Computed values

1. GeS2 (P3121), -1.5% biaxial strain in the (0001) plane: CHGNet 0.3.0 (machine-learned potential) wavenumber of the lowest-lying optical phonon at the Brillouin zone centre (negative if imaginary) 59.81 cm-1
2. PtLaBN (P4/nmm): MACE-MPA-0 (machine-learned potential) polycrystalline shear modulus in the Voigt-Reuss-Hill approximation 64.41 GPa, Young's modulus (Voigt–Reuss–Hill average) 167.7 GPa, elastic stiffness constant C11 206.6 GPa, elastic stiffness constant C12 106.6 GPa, elastic stiffness constant C13 91.61 GPa, elastic stiffness constant C33 281.2 GPa
3. GaPd₂LaMg (I4̄m2): LDA DOS near EF (about ±0.2 eV) 0.555 states/eV per atom
4. GaTi₅ (Cmmm): PBEsol atomic volume 16.0 A^3/atom
5. CaGeTe₂ (Pm): MACE-MPA-0 (machine-learned potential) wavenumber of the lowest-lying optical phonon at the Brillouin zone centre (negative if imaginary) 46.20 cm-1
6. Al₃ZnY₃Si₂ (P6̄2m): PBEsol bulk elastic modulus 90 GPa
7. GaZn₃Sr (I4mm): PET-OMat-S (machine-learned potential) elastic stiffness constant C44 26.09 GPa, Poisson's ratio νH in the Hill approximation 0.315, longitudinal wave velocity of the polycrystalline aggregate 3.562 km/s, shear sound speed (polycrystalline) 1.851 km/s, Debye temperature from elastic wave velocities 223.9 K
8. TlK₂RbBr₄ (P2/m), +1.2% biaxial strain in the (001) plane: r2SCAN theoretical minimum direct energy gap 4.255 eV
9. BiAg₂AsO₆ (C2): r2SCAN lattice parameter a 5.380 Å, b 9.152 Å, length of lattice vector c 6.172 Å, mass density 7.200 g/cm³, avg. NN distance rNN 1.974 Å, angle between the a and c axes of the conventional cell 115.3 degrees
10. BiLiSr (P6̄m2): optB88-vdW atomic volume 31.2 A^3/atom
11. ordered Zr₀.₅Ti₁.₅CS (P3m1): SevenNet-0 (machine-learned potential) polycrystalline shear modulus in the Voigt-Reuss-Hill approximation 84.49 GPa, Young's modulus (Voigt–Reuss–Hill average) 217.8 GPa, elastic stiffness constant C11 259.5 GPa, elastic stiffness constant C12 110.7 GPa, elastic stiffness constant C13 129.6 GPa, elastic stiffness constant C33 295.7 GPa
12. magnesium orthogermanate (Mg₂GeO₄) (Imma), +1% uniaxial strain along [001]: r2SCAN atomic volume 10.3 A^3/atom; vs lab value: unstrained Mg2GeO4 (Fd-3m): volume 10.01 Å³/atom (diffraction)
13. ordered GaTa₀.₅Nb₀.₅O₄ (P2): HSEsol+SOC (remark: doubtful) directional harmonic mean hole mass ⟨1/mh*⟩⁻¹ 1.429 m_0
14. In₅Ge (Cmmm), on the lattice of In5Sn: r2SCAN+SOC DOS near EF (about ±0.2 eV) 0.471 states/eV per atom
15. tantala (Ta₂O₅) (Pmmn), +1.6% biaxial strain in the (100) plane: r2SCAN lattice parameter a 3.790 Å, b 13.21 Å, length of lattice vector c 3.938 Å, mass density 7.441 g/cm³, avg. NN distance rNN 1.890 Å, longest O bond length in the first coordination shell 2.240 Å; vs lab value: unstrained Ta2O5 (α (tetragonal)): density 8.37 g/cm³ (296 K)
16. Hf₂CB (P4/nmm): PBEsol ρph(300 K) in the ab plane 8.482 μΩ cm, c-axis ρe-ph at 300 K 15.79 μΩ cm, electron-phonon coupling parameter 0.285, electronic mean free path ℓ at 300 K 12.47 nm
17. ZrRb₂Br₅I (I4mm): HSE06 E_form -1.78 eV per atom
18. Pt₂Hf (I4/mmm): r2SCAN mass density 18.34 g/cm³, avg. NN distance rNN 2.788 Å, lattice parameter a 3.439 Å, length of lattice vector c 8.710 Å, ⟨d⟩ from the Hf site to its 12 NNs 2.935 Å
19. ZrTiRh (P4/nmm): PBEsol+DMFT theoretical band gap Eg 0.00 eV
20. In₂PtSc₃ (P4/mmm): HISS (remark: doubtful) DOS near EF (about ±0.2 eV) 0.316 states/eV per atom
21. TiSi3C4 (P-4m2): N12-SX theoretical band gap Eg 1.77 eV
22. Ni₂CuPt₆Co₃ (C2/m): r2SCAN DOS near EF (about ±0.4 eV) 0.845 states/eV per atom, near-EF spin polarization -60.10 %, max. Γ phonon freq. (computed cell) 249.6 cm-1, largest local spin magnetic moment μ_spin 2.082 Bohr magnetons, mixing enthalpy with respect to R3̄m CoPt₂Cu and R3̄m CoPt₂Ni 9.672 meV/atom
23. SnAuBa (P6̄m2): PBEsol (remark: doubtful: it relaxed to a cell whose proportions differ from the given one's by over 8%) theoretical band gap Eg 0.00 eV
24. SnCuAsTe (R3m): vdW-DF-cx DOS near EF (about ±0.2 eV) 0.222 states/eV per atom, mean Fermi velocity ⟨vF⟩ 4.540 10⁵ m/s